RuZrCrN₃ (I4mm) (on the lattice of HfZrCrN3) was studied in AM05, where its calculated E_gap equals 0.0 eV. Within PBEsol, KYS₂ (R-3m) (+0.5% uniaxial strain along [11-20]) is found to have a direction-averaged hole mass m_h (harmonic mean) of 0.540 m_0, an E(ε) − E(0) of 0.138 meV/atom and a stress along the uniaxial loading direction (positive for tension) of 0.395 GPa. Within r2SCAN0, Bi₂TeSe (P3m1) (+0.5% uniaxial strain along [11-20]) (remark: doubtful: the step to a band edge, which was taken from another method's bands, may not hold here) is found to have a calculated E_gap of 0.8 eV. Ti2TaNbAl12 (Pmmm) (+1% uniaxial strain along [100]) was studied in r2SCAN, where its cell volume per atom equals 16 A^3/atom. Within PBEsol, FeCo₃B₄ (Cm) is found to have a cell volume per atom of 8 A^3/atom. A two-dimensional structure of VSeTe (+0.5% biaxial strain in its plane) was studied in PBEsol, where its ionization potential equals 5.3 eV. Hg₂SSe (P4/mmm) was studied in rVV10, where its N(E) within ~0.2 eV of E_F equals 0.517 states/eV per atom, its average v_F equals 5.287 10⁵ m/s and its structural energy difference relative to the Amm2 form equals -81.50 meV/atom. Within PBE+U, Li₆VCr₂F₁₈ (P-3m1) is found to have a formation energy per atom of -3.0 eV atom⁻¹. Ba₂LaNbO₆ (C2/m) (-1.2% biaxial strain in the (001) plane) was studied in r2SCAN, where its E(ε) − E(0) equals 2.551 meV/atom and its average in-plane stress (σ_xx + σ_yy)/2 (tensile > 0) equals -2.151 GPa. Cs₂NaAuCl₆ (I4/mmm) (+1.2% biaxial strain in the (110) plane) was studied in PBE, where its strain along the (110) plane normal equals -0.390 %. 4H-germanium (P6₃/mmc) (+1.5% biaxial strain in the (0001) plane) was studied in CHGNet 0.3.0 (machine-learned potential) (remark: without LO-TO splitting), where its top zone-centre optical mode equals 201 1/cm. As measured, unstrained Ge (diamond, Fd-3m) has a highest zone-centre phonon of 300.7 cm⁻¹ (single crystal, 298 K, Raman scattering). Within PBE, PtPdCo₂Ge₄ (Pm) is found to have a mean Co-site bond distance (CN = 10) of 2.666 Å. Within PBE, LaScAl₂O₆ (P-3m1) is found to have a K_0 of 164 GPa. BaAl₂SnO₆ (R32) was studied in PBEsol, where its cell volume per atom equals 11 A^3/atom. Within r2SCAN, CuAu-type NiPt (spins ferromagnetic) is found to have a magnetic moment of 0.6 μ_B/atom. In the lab, NiPt (disordered, Fm-3m) shows a saturation moment per atom of 0.25 μB (disordered, vibrating sample magnetometer). Mg₂CdSn₅O₈ (Pm) was studied in MACE-MPA-0+D3(BJ) (machine-learned potential), where its formation energy per atom equals -1.7 eV atom⁻¹. Within B3LYP, carbon (Cmcm) is found to have a calculated E_gap of 4.7 eV. Experimentally, C (diamond, Fd-3m) has a band gap of 5.4 eV (0 K). Within LDA, TiMo₂ReTe₈ (Pmm2) is found to have a calculated E_gap of 0.0 eV. LiSnO₃ (P4mm) was studied in PBEsol, where its cell volume per atom equals 13 A^3/atom. Within PBEsol, ScGaP₂O₈ (P-4) is found to have a calculated lowest direct bandgap of 5.029 eV. ZrGeH₃ (Cmcm) (on the lattice of ZrPbH3) was studied in PBE, where its N(E) within ~0.2 eV of E_F equals 0.210 states/eV per atom. Si3GeSn2 (I-4m2) (+4.5% shear strain between [001] and [110]) was studied in GFN1-xTB (tight binding), where its E(ε) − E(0) equals 5.285 meV/atom and its stress in shear equals 1.443 GPa. Nb2HfN3 (Immm) (at 3 GPa) was studied in r2SCAN, where its N(E) within ~0.2 eV of E_F equals 0.274 states/eV per atom. Within PBEsol, ZrVSe₄ (Pc) (+1.6% biaxial strain in the (001) plane, other dimensions held) is found to have a magnetic moment of 0.2 μ_B/atom. 3C-aluminum nitride (+0.8% biaxial strain in the (001) plane) was studied in PET-OMAD-S+D3(BJ) (machine-learned potential), where its E(ε) − E(0) equals 1.125 meV/atom and its average in-plane stress (σ_xx + σ_yy)/2 (tensile > 0) equals 2.139 GPa. body-centered cubic tungsten was studied in SCAN (remark: doubtful), where its N(E) within ~0.2 eV of E_F equals 0.405 states/eV per atom. A sheet of HfZrS4 (+6% biaxial strain in its plane) was studied in PBE, where its electron affinity χ equals 5.0 eV. Zn₄SbB₃O₁₀ (Cm) (+2% uniaxial strain along [100]) was studied in PET-MAD-S 1.6 (machine-learned potential), where its cell volume per atom equals 11 A^3/atom. potassium sulfide (Fm-3m) was studied in PBEsol0, where its calculated lowest direct bandgap equals 4.062 eV. Within PBEsol, V₆FePt (Pm-3) is found to have a mass density of 9.047 g/cm^3, a ⟨d_NN⟩ of 2.357 Å, a unit-cell edge length a of 4.675 Å and a mean Pt-site bond distance (CN = 12) of 2.628 Å. Within PBEsol, fluorite CdF2 (Fm-3m) is found to have a cell volume per atom of 13 A^3/atom. When CdF2 (Fm-3m) is measured, the volume is 13.03 Å³/atom (diffraction). γ-TiCu was studied in PBEsol, where its unit-cell edge length a equals 3.077 Å, its unit-cell parameter c equals 5.840 Å, its mass density equals 6.690 g/cm^3 and its ⟨d_NN⟩ equals 2.566 Å. In experiments on it, a = 3.108, c = 5.887 Å (diffraction). In experiments on TiCu (amorphous), the density is 6.25 g/cm³.